Computed values

Ta5Ag3 (Cmm2) by GGA-PBEsol => DOS within ~0.2 eV of EF 0.875 states/eV per atom
monoclinic Nb2Ta2S7Te (Pm, monoclinic), on the lattice of Nb2Re2S7Te by rVV10 => DOS within ~0.4 eV of EF 0.661 states/eV per atom, polycrystalline shear modulus in the Voigt-Reuss-Hill approximation 23.09 GPa, Young's modulus (Voigt–Reuss–Hill average) 61.64 GPa, VRH Poisson's ratio 0.335
tetragonal Ba2BiH (P4/nmm, tetragonal) by HSE => E_f -0.97 eV/atom
TiSi2O6 (C2) by GGA-PBEsol => mass density 2.502 g/cm^3, mean nearest-neighbor separation 1.647 Å, lattice parameter a 9.405 Å, lattice parameter b 4.965 Å, c lattice constant 5.688 Å, interaxial angle β in the conventional cell 91.39 °
rock-salt KBr (Fm-3m), -1.5% uniaxial strain along [111] by PET-MAD-S 1.6+D3(BJ) (machine-learned potential) => strain energy per atom 0.364 meV/atom, uniaxial tensile stress (negative in compression) -0.222 GPa
trigonal Pb3SSe2 (P-3m1, trigonal), -1.5% biaxial strain in the (0001) plane by PET-MAD-S 1.6 (machine-learned potential) => strain energy per atom 2.523 meV/atom, avg. in-plane stress (+ = tension) -0.952 GPa
orthorhombic Mn2IrO4 (Cmmm, orthorhombic) by v2-sregTM => net magnetic moment μ 1.29 Bohr magnetons per atom
NiAs-type titanium(II) selenide by PBEsol+DMFT => highest long-lived on-site d-electron moment in the paramagnetic (PM) phase 0.265 μ_B, max. instantaneous d moment 1.667 μ_B, effective mass enhancement 1.356
tetragonal SrNiMnGe2 (I-4m2, tetragonal), -1% biaxial strain in the (110) plane by GGA-PBEsol => DOS within ~0.2 eV of EF 0.670 states/eV per atom, near-EF spin polarization 9.69 %, largest local spin magnetic moment μ_spin 2.694 μ_B, strain energy per atom 1.463 meV/atom, avg. in-plane stress (+ = tension) -1.259 GPa
cubic Ti4Co3IrP4 (P-43m, cubic), on the lattice of Ti4Co3IrAs4 by RS-DDH => calculated direct gap Eg,dir 1.233 eV, 50th-percentile optical transition energy 3.502 eV
orthorhombic BiNbO4 (bismuth orthoniobate) (Cmc2_1, orthorhombic), -1.5% biaxial strain in the (001) plane by HSE => longest O–X distance (X = first-shell neighbor) 2.292 Å, perpendicular strain ε⊥ along the (001) normal 1.323 %
tetragonal SrLa2Se2F4 (I4/mmm, tetragonal), on the lattice of SrLa2S2F4 by HSE => calculated direct gap Eg,dir 2.057 eV
orthorhombic MgTeMoO6 (P2_12_12, orthorhombic), +1% biaxial strain in the (001) plane by r2SCAN+rVV10 => mean atomic volume 13.0 Å³ per atom [measured: unstrained MgTeMoO6 (P21212): volume = 13.12 Å³/atom (296 K, diffraction)]
B11 TiAu, +1.6% uniaxial strain along [001] by GGA-PBEsol => mean atomic volume 16.5 Å³ per atom [measured: unstrained TiAu (Pm-3m): volume = 17.23 Å³/atom (diffraction)]
monoclinic MnGe3SSe3 (Cm, monoclinic) by r²SCAN (remark: not the ground state) => net magnetic moment μ 0.62 Bohr magnetons per atom
trigonal PtCu3Al6 (P3m1, trigonal) by SevenNet-0 (machine-learned potential) => mean atomic volume 15.3 Å³ per atom
orthorhombic Hf7AlC2N2 (Pmm2, orthorhombic), -1.5% biaxial strain in the (001) plane by r²SCAN => longest Al–X distance (X = first-shell neighbor) 2.076 Å, perpendicular strain ε⊥ along the (001) normal 0.995 %
orthorhombic PtPdHgIn (Pmmm, orthorhombic), at 16 GPa by LDA => DOS within ~0.2 eV of EF 0.423 states/eV per atom, ⟨vF⟩ 6.758 10⁵ m/s
tetragonal TiCo4Al3 (I4/mmm, tetragonal) by MGGAC => net magnetic moment μ 0.18 Bohr magnetons per atom
rhombohedral CsSbTe2 (R3m, rhombohedral) by GGA-PBEsol => polycrystalline shear modulus in the Voigt-Reuss-Hill approximation 14.41 GPa, Young's modulus (Voigt–Reuss–Hill average) 36.87 GPa, elastic constant C11 42.77 GPa, elastic constant C12 17.39 GPa, elastic constant C13 20.01 GPa
W2GaC (R-3m) by SevenNet-0 (machine-learned potential) (remark: doubtful: it relaxed to a cell whose proportions differ from the given one's by over 8%) => bulk modulus 244 GPa
tetragonal Ca2AuCu4As3 (P-4m2, tetragonal) by HSE => DOS within ~0.2 eV of EF 0.190 states/eV per atom
cubic Al3GaN4 (Pm-3m, cubic) by HSE => strong optical absorption onset E_onset at 10 μm⁻¹ 6.843 eV, reflectivity at 589 nm 14.47 %, RI at 589 nm 2.228, 589 nm extinction coefficient 0.000, RI at 193 nm 2.769, 193 nm extinction coefficient 0.054
tetragonal W2NbAl5 (I4/mmm, tetragonal) by LDA => DOS within ~0.2 eV of EF 0.539 states/eV per atom
monoclinic MgZnSSe (Pm, monoclinic), -1.6% biaxial strain in the (001) plane by DD-r2SCANH => calculated direct gap Eg,dir 3.715 eV
tetragonal GdAgOSe (P4/nmm, tetragonal), +1.5% biaxial strain in the (001) plane by PBEsol+SOC => largest local spin magnetic moment μ_spin 6.728 μ_B, maximum on-site orbital magnetic moment (absolute value) 0.026 μ_B
rhombohedral C5N4 (R3c, rhombohedral), +2.25% shear strain between [1-100] and [11-20] by HSE06+D3 (remark: doubtful) => harmonic average of the effective mass of holes over crystal directions 3.732 m_0
ZnGaF5 (Immm), +3% uniaxial strain along [100] by PET-MAD-S 1.6+D3(BJ) (machine-learned potential) => mean atomic volume 12.5 Å³ per atom
trigonal Ti2PdNi3Al2 (P3m1, trigonal), +2% uniaxial strain along [1-100], other dimensions held by r²SCAN => DOS within ~0.2 eV of EF 0.676 states/eV per atom, strain energy per atom 4.294 meV/atom, uniaxial tensile stress (negative in compression) 5.151 GPa
tetragonal RuPt6Ni (P4/mmm, tetragonal) by r²SCAN => mass density 18.75 g/cm^3, mean nearest-neighbor separation 2.738 Å, lattice parameter a 3.885 Å, c lattice constant 7.808 Å, mean Pt-site bond distance (CN = 12) 2.752 Å
monoclinic AgInTe2 (silver indium ditelluride) (P2_1, monoclinic) by GW (G0W0@HSE06) => calculated bandgap energy 0.59 eV [measured: AgInTe2 (chalcopyrite, I-42d): band gap = 0.96 eV]
Co5Ni4 (I4/mmm) by BEEF-vdW (remark: doubtful: it includes the strain energy of another functional's geometry) => E_f 0.02 eV/atom